Computed values

According to revPBE, Cs2FeS2 (Ibam) has a net spin moment of 0.80 μB per atom.
At the DFT (PBE) level, B2 NiAl (Pm-3m) shows a mean density of states in a window of roughly ±0.2 eV centred on EF of 0.425 states/eV per atom, a mean Fermi speed of 7.258 10⁵ m/s, a modulus of rigidity (Hill average) of 71.68 GPa, a VRH-averaged elastic modulus E of 187.0 GPa, a C11 of 204.6 GPa and a C12 of 136.3 GPa. Measurements on NiAl (Pm-3m) find a shear modulus of 71.5 GPa (polycrystal, 295 K), a Young's modulus of 184 GPa (B2, 298 K), a C11 of 204.6 GPa (single crystal) and a C12 of 143.2 GPa (B2).
At the PET-OMat-S (machine-learned potential) level, MgCd3Zn3Se7 (No. 160) shows a mean atomic volume of 26.7 Å^3/atom.
According to DFT (r2SCAN), PbFCl-type ZrOS (under biaxial strain of -1.2% in the (110) plane) has a mean atomic volume of 13.6 Å^3/atom. In the lab, unstrained ZrOS (P213) shows a volume of 15.40 Å³/atom (diffraction).